Calculated properties

HSE gives Mo2Ag2NiAl3 [P4mm, no. 99] (remark: without LO-TO splitting) a highest phonon wavenumber at q = 0 (without LO–TO splitting) of 372 cm-1.
PET-OMat-S (machine-learned potential) gives VMnFe4 [F-43m, no. 216] (using the VMoFe4 cell parameters) a Voigt–Reuss–Hill shear modulus of 74.04 GPa, a Young's modulus E in the Hill approximation of 189.0 GPa, a stiffness matrix element C11 of 218.3 GPa, a stiffness matrix element C12 of 102.1 GPa, a stiffness matrix element C44 of 87.08 GPa and a Hill-averaged Poisson ratio of 0.276.
optPBE-vdW gives BaRhSeO6 [P312, no. 149] a magnetization M of 0.1 μB/atom.
CHGNet 0.3.0 (machine-learned potential) predicts that NiCu3O6 [Cmmm] has a minimum optical phonon frequency ω_min at the Γ point (imaginary modes negative) of 83.37 cm-1.
HSE12s gives Sr2CaRuO6 [I4/m, no. 87] (-0.8% isotropic strain within the (001) plane) (remark: doubtful) a calculated bandgap energy of 0.9 eV.
r²SCAN predicts that Nb3Ru [Pm-3n, no. 223] (-0.5% axial strain in the [111] direction) has a V/N of 17 A^3/atom.
LDA gives CuC4N6 [P42/mnm, no. 136] an orientationally averaged effective hole mass (harmonic average) of 2.139 m₀ and a largest atomic spin magnetic moment of 0.632 Bohr magnetons. Experiment gives CuC4N6 (Pnnm) an ordered moment of 1.05 μB (powder, for Cu).
r²SCAN predicts that Ge4Si7C [P3m1, no. 156] (+1.5% isotropic strain within the (0001) plane) has a V/N of 20 A^3/atom.
PET-OMAD-S (machine-learned potential) predicts that CaPtGa6 [P4/mmm] has a stiffness matrix element C44 of 24.34 GPa, a Hill-averaged Poisson ratio of 0.376, a longitudinal wave speed c_L in a polycrystal of 3.670 km s⁻¹, a polycrystalline transverse sound velocity of 1.636 km s⁻¹ and a θ_D from elastic constants of 207.3 K.
SevenNet-0 (machine-learned potential) gives CaInSn [P63/mmc, no. 194] (remark: without LO-TO splitting) a highest phonon wavenumber at q = 0 (without LO–TO splitting) of 122 cm-1.
rMS-RPBEl predicts that GdCr2Ge2 [I4/mmm] (on the lattice of NpCr2Ge2) has a magnetization M of 1.4 μB/atom.
GGA-PBEsol predicts that Sr4Ag6AlGa [Fmm2] has a near-Fermi-level density of states (DOS, window half-width ≈ 0.4 eV) of 0.556 states/eV per atom.